Simulation summary

CdSnSeTe in #156
functional: r²SCAN+D3(BJ)
E_form: -0.3 eV/atom

zincblende strontium oxide in #216
functional: RPA@r²SCAN
E_form: -2.8 eV/atom
lab value: SrO (Fm-3m): formation enthalpy -592 kJ/mol (298 K, Kubaschewski thermochemical tables)

CaMg2Sb2 in #164
functional: DFT (r2SCAN)
cell length a: 4.662 Å
c-axis length: 7.577 Å
density: 3.868 g/cm3
mean nearest-neighbour distance: 2.933 Å
shortest Ca nearest-neighbour distance: 3.276 Å
longest Ca bond length in the first coordination shell: 3.276 Å
lab value: a = 4.649, c = 7.561 Å (polycrystal, powder X-ray diffraction), density 3.95 g/cm³ (Al2CaSi2 type, direct density measurement)

WMoO4 in #65, -2.25% uniaxial deformation along [001], cell otherwise fixed
functional: DFT-PBEsol
average DOS within approximately ±0.2 eV of the Fermi level: 0.256 states/eV per atom
isotropically averaged Drude plasma energy: 4.114 eV
orientation-averaged ρλ product: 16.56 10⁻¹⁶ Ω m²
uniaxial stress (tension positive): -12.10 GPa

BaPtZnAl2 in #107
functional: SevenNet-l3i5 (machine-learned potential)
G_Hill: 21.24 GPa
E_VRH: 57.15 GPa
elastic stiffness coefficient c11: 90.12 GPa
elastic stiffness coefficient c12: 32.63 GPa
elastic stiffness coefficient c13: 54.01 GPa
elastic stiffness coefficient c33: 102.8 GPa

Mg2GeSiP4 in #82
functional: DFT-PBEsol
cell volume per atom: 21 Å³ per atom

Ti3Ge in #63
functional: DFT (r2SCAN)
density: 5.619 g/cm3
mean nearest-neighbour distance: 2.692 Å
cell length a: 6.089 Å
b-axis length: 9.201 Å
c-axis length: 4.563 Å
⟨d⟩ from the Ge site to its 12 NNs: 2.835 Å

Mn3V2O8 in P-1
functional: PBEsol+DMFT
largest screened d-shell local moment in the paramagnetic phase: 4.794 μB
largest unscreened (instantaneous) d-shell local moment: 4.816 μB

ZnInGaTe4 in #82
functional: r²SCAN+D4
calculated smallest direct gap: 1.080 eV

Ga2Te3 in Cc
functional: PET-OMat-S (machine-learned potential)
cell volume per atom: 33 Å³ per atom

V2MoRe in F-43m
functional: DFT-PBEsol
E_form: -0.2 eV/atom

CdZn3Te3Se in Pmm2
functional: DFT (r2SCAN)
electron effective mass: 0.11 m_0

MnP-type palladium monosilicide, -1.2% biaxial strain parallel to (100)
functional: DFT (r2SCAN)
cell volume per atom: 15 Å³ per atom
lab value: unstrained PdSi (Pnma): volume 14.65 Å³/atom (diffraction)

InAsO3 in #160
functional: SCAN
directionally averaged hole effective mass (harmonic mean): 2.166 m_0

Zr6Mn2FeRh3 in Cmmm
functional: hybrid DFT (HSE06)
remark: doubtful: a missing or small moment may come from starting with too little spin, or none
mixing energy relative to Zr2MnRh and Zr2FeRh in the P4/mmm structure: 40.16 meV/atom

AlP in P42/mnm, +1.5% biaxial strain in the (100) plane
functional: GFN1-xTB (tight binding)
E_strain: 3.138 meV/atom
mean in-plane stress (negative in compression): 1.528 GPa